Q: What does r²SCAN give for EuO [Fm-3m, no. 225]?
A: The volume is 16 Å³/atom.
When it is measured, the volume is 17.01 Å³/atom (diffraction).

Task: estimate the GGA-PBEsol result for BaSi4O9 [P-6c2, no. 188].
Answer: volume 12 Å³/atom

Task: estimate the r²SCAN+rVV10 result for LaSnI [R-3m].
Answer: volume 37 Å³/atom

Task: estimate the r²SCAN+rVV10 result for Lu3InSe5 [P21/m, no. 11].
Answer: volume 27 Å³/atom

Task: estimate the r²SCAN+rVV10 result for Ca3Sb2 [Pnma, no. 62].
Answer: volume 32 Å³/atom

Q: What does r²SCAN give for Th2RhC2 [I4/mmm]?
A: The volume is 18 Å³/atom.

Task: estimate the r²SCAN result for Zr6N7 [C2/m, no. 12].
Answer: volume 14 Å³/atom

Task: estimate the r²SCAN result for Cs3MgH5 [P4/mmm].
Answer: volume 22 Å³/atom
In the lab, Cs3MgH5 (I4/mcm) shows a volume of 24.90 Å³/atom (diffraction).

Q: What does GGA-PBEsol give for NdCrO4 [I41/amd, no. 141]?
A: The volume is 14 Å³/atom.
Experiment gives it a volume of 14.26 Å³/atom (diffraction).

Task: estimate the r²SCAN+rVV10 result for CuAlCl4 [I-4, no. 82].
Answer: volume 23 Å³/atom
Measurements on CuAlCl4 (Pna21) find a volume of 25.06 Å³/atom (293 K, diffraction).

Q: What does r²SCAN give for CsRb2BiV2O8 [P-3m1, no. 164]?
A: The volume is 18 Å³/atom.

Task: estimate the GGA-PBE result for PaN [Fm-3m].
Answer: volume 15 Å³/atom

Q: What does r²SCAN give for BaMg2Pb2 [I4/mmm]?
A: The volume is 31 Å³/atom.
As measured, BaMg2Pb2 (P4/nmm) has a volume of 30.27 Å³/atom (diffraction).

Task: estimate the r²SCAN result for Na2HfO3 [C2/m, no. 12].
Answer: volume 12 Å³/atom

Q: What does r²SCAN+rVV10 give for PbCl2 [Fm-3m, no. 225]?
A: The volume is 28 Å³/atom.
Experimentally, PbCl2 (Pnma) has a volume of 25.91 Å³/atom (diffraction).

Task: estimate the HSE06 result for ZnGa2ZrN4 [R3m, no. 160].
Answer: volume 12 Å³/atom

Task: estimate the r²SCAN result for HfOs2 Laves phase.
Answer: volume 17 Å³/atom

Task: estimate the r²SCAN+rVV10 result for RbLi2Sb [Fm-3m, no. 225].
Answer: volume 25 Å³/atom

Task: estimate the r²SCAN+rVV10 result for CdI2-type GeS2.
Answer: volume 20 Å³/atom
When GeS2 (I-42d) is measured, the volume is 22.88 Å³/atom (diffraction).

Q: What does GGA-PBE give for B1 LaTe?
A: The volume is 34 Å³/atom.
In the lab, it shows a volume of 33.11 Å³/atom (diffraction).

Task: estimate the r²SCAN result for AcRhN [P42/mmc, no. 131].
Answer: volume 19 Å³/atom

Task: estimate the r²SCAN+rVV10 result for LiHS [P4/nmm, no. 129].
Answer: volume 16 Å³/atom
As measured, LiHS (Ama2) has a volume of 15.90 Å³/atom (diffraction).

Q: What does r²SCAN give for SrZn2P2 [P-3m1, no. 164]?
A: The volume is 20 Å³/atom.

Q: What does r²SCAN give for Rb2Li3InO4 [Ibam, no. 72]?
A: The volume is 15 Å³/atom.

Q: What does r²SCAN+rVV10 give for BeTe [F-43m]?
A: The volume is 22 Å³/atom.

Q: What does r²SCAN give for PaNi2Si2 [I4/mmm]?
A: The volume is 15 Å³/atom.

Task: estimate the r²SCAN result for La3Ni2IrAl3 [P-62m, no. 189].
Answer: volume 20 Å³/atom

Q: What does r²SCAN give for LiRuGa2 [Fm-3m, no. 225]?
A: The volume is 14 Å³/atom.
When LiRuGa2 (Fm-3m) is measured, the volume is 14.03 Å³/atom (diffraction).

Task: estimate the r²SCAN result for TmAsS [Pnma, no. 62].
Answer: volume 20 Å³/atom

Task: estimate the r²SCAN result for CaSi2B2O8 [P21/c, no. 14].
Answer: volume 11 Å³/atom
As measured, CaSi2B2O8 (Pnma) has a volume of 10.45 Å³/atom (298 K, diffraction).

Task: estimate the LDA result for SrCaZnF6 [Cmc21].
Answer: volume 13 Å³/atom

Task: estimate the r²SCAN result for Na2GeTeO6 [P21/c, no. 14].
Answer: volume 10 Å³/atom
In experiments on Na2GeTeO6 (P-31c), the volume is 11.96 Å³/atom (diffraction).